First-principles data

Ca3AlGa2Si2NbO14 (C2) / DFT (r2SCAN) / volume 12.2 Å³/atom
Al2NiMo (Fm-3m, No. 225) / EAM (force field) / volume 15.2 Å³/atom
Al2In2As3Sb (R3m, No. 160) / rev-vdW-DF2 / volume 27.6 Å³/atom
cinnabar-type HgSe (P3_221, No. 154) / DFT (PBEsol) / volume 25.3 Å³/atom [experimental value: HgSe (F-43m): volume = 28.15 Å³/atom (diffraction)]
GeSi3 (P-6m2, No. 187) / DFT (r2SCAN) / volume 20.7 Å³/atom
Zn2CdMg2O5 (R-3m, No. 166), uniaxial strain ε = +1.5% along [1-100] / DFT (PBEsol) / volume 10.3 Å³/atom
SrSnO3 (R-3c) / DFT (r2SCAN) / volume 13.3 Å³/atom [experimental value: SrSnO3 (Pnma): volume = 13.07 Å³/atom (diffraction)]
NiSi2 (Fm-3m, No. 225), uniaxial strain ε = +2% along [110] / DFT (r2SCAN) / volume 13.1 Å³/atom [experimental value: unstrained NiSi2 (Fm-3m): volume = 13.17 Å³/atom (diffraction)]
Rb4ClBr3 (Pm-3m, No. 221), uniaxial strain ε = +2.4% along [110] / PBEsol+D3(BJ) / volume 37.2 Å³/atom
Si2SnGe (Cc) / DFT (r2SCAN) / volume 24.0 Å³/atom
TiNbB4 (Pmmm), 1 + 1 superlattice / rVV10 / volume 9.0 Å³/atom
In3AlAs2Bi2 (P3m1, No. 156) / DFT (r2SCAN) / volume 31.7 Å³/atom
AgAlS2 (P3m1), +1% biaxial strain in the (10-10) plane / r2SCAN+D3(BJ) / volume 18.2 Å³/atom [experimental value: unstrained AgAlS2 (P3m1): volume = 18.14 Å³/atom (diffraction)]
MgCdTe2 (Pm) / DFT (r2SCAN) / volume 35.2 Å³/atom
TaZnLaCaO6 (Cm, No. 8) / SevenNet-0+D3(BJ) (machine-learned potential) / volume 12.5 Å³/atom
SnPb (R-3m, No. 166) / DFT-LDA / volume 35.1 Å³/atom
TaNbMo2 (F-43m) / rSCAN / volume 16.6 Å³/atom
thortveitite-type Ca2As2O7 / mBEEF / volume 14.9 Å³/atom
PdIrO2 (R-3m, No. 166) / DFT (r2SCAN) (remark: doubtful: two programs disagree under PBEsol) / volume 12.6 Å³/atom
TiSc2SiC (P4/mmm, No. 123) / hybrid DFT (HSE06) / volume 15.9 Å³/atom
Ti3Pt3Ge2Sn (I-4m2) / DFT (PBEsol) / volume 18.0 Å³/atom
AuCs2Cl (Cmcm, No. 63) / DFT (r2SCAN) / volume 42.1 Å³/atom
LiNbO3-type ZnGeO3 (R3c), +2% uniaxial strain along [11-20] / DFT (PBEsol) / volume 9.6 Å³/atom
Al6InN7 (R3m, No. 160) / r2SCAN+D3(BJ) / volume 11.0 Å³/atom